Simulation summary

PBEsol predicts that rhombohedral BiMgO₃ in R3̄ (-1% isotropic strain within the (101̄0) plane) has a mean atomic volume of 13.4 A^3/atom.
r2SCAN+D3(BJ) predicts that hexagonal zinc telluride in P6₃mc (-0.75% isotropic strain within the (101̄0) plane) has a mean atomic volume of 27.8 A^3/atom. Measurements on unstrained ZnTe (P63mc) find a volume of 27.59 Å³/atom (diffraction).
rigid-ion Morse (force field) gives rhombohedral TiAl₂SrO₆ in R3̄ a mean atomic volume of 12.7 A^3/atom.
LDA gives cubic In₄Sb₃As in Pm3̄m a mean atomic volume of 25.8 A^3/atom.
r2SCAN predicts that CaMg2P2O8 in P-3 has a mean atomic volume of 13.4 A^3/atom.
PET-OMat-S (machine-learned potential) predicts that monoclinic CaSr₂Ba₃Si₂Cl₄ in C2 has a mean atomic volume of 34.1 A^3/atom.
r2SCAN+D3(BJ) predicts that monoclinic N₂S₃O in Cc (P = 2 GPa) has a mean atomic volume of 16.3 A^3/atom.
PBEsol predicts that Hf3Nb5Ru4 in I4/mmm (+1% uniaxial strain along [001]) has a mean atomic volume of 16.9 A^3/atom.
PET-OMAD-S (machine-learned potential) predicts that Mg2ZnTe3 in P63/mcm has a mean atomic volume of 27.1 A^3/atom.
PBEsol predicts that orthorhombic GaFe in Cmcm (remark: not the ground state) has a mean atomic volume of 12.5 A^3/atom. As measured, GaFe (R-3m) has a volume of 13.33 Å³/atom (diffraction).
LDA gives orthorhombic ZrHgCu₂Se₂Te₂ in Fmm2 a mean atomic volume of 26.0 A^3/atom.
r2SCAN gives Ga2CS in I-42d (-1.2% biaxial strain in the (100) plane) (remark: doubtful: two programs disagree under PBEsol) a mean atomic volume of 15.6 A^3/atom.
MACE-MPA-0 (machine-learned potential) predicts that Mo2N in R-3m has a mean atomic volume of 11.9 A^3/atom. Experiment gives Mo2N (I41/amd) a volume of 11.76 Å³/atom (diffraction).
LDA predicts that half-Heusler PtMgSb has a mean atomic volume of 20.1 A^3/atom.
PBEsol predicts that NiAs-type baria (-3% isotropic strain within the (112̄0) plane) has a mean atomic volume of 19.3 A^3/atom.
HSE06 gives Ga3BN4 in P-43m a mean atomic volume of 9.8 A^3/atom.
PBEsol gives rhombohedral AlInO₃ in R3m (+1.5% uniaxial strain parallel to [112̄0]) a mean atomic volume of 11.0 A^3/atom.
r2SCAN+SOC gives orthorhombic Al₄NiRhRu₂ in Pmm2 a mean atomic volume of 12.9 A^3/atom.
MACE-MPA-0 (machine-learned potential) predicts that SnHg2TeSSe in P21 has a mean atomic volume of 35.1 A^3/atom.
PBEsol gives cubic Zr₃ScC in Pm3̄m a mean atomic volume of 19.3 A^3/atom.
MACE-MPA-0 (machine-learned potential) predicts that cubic platinum dinitride in Pa3̄ has a mean atomic volume of 9.8 A^3/atom.
PET-OMAD-S (machine-learned potential) predicts that BAl4N2As3 in I-4m2 has a mean atomic volume of 15.3 A^3/atom.
SCAN+rVV10 predicts that monoclinic La₄TeSe₃At₄ in Cm has a mean atomic volume of 39.9 A^3/atom.
HSE06 predicts that monoclinic Ir₂ZrSc in C2/m has a mean atomic volume of 17.1 A^3/atom.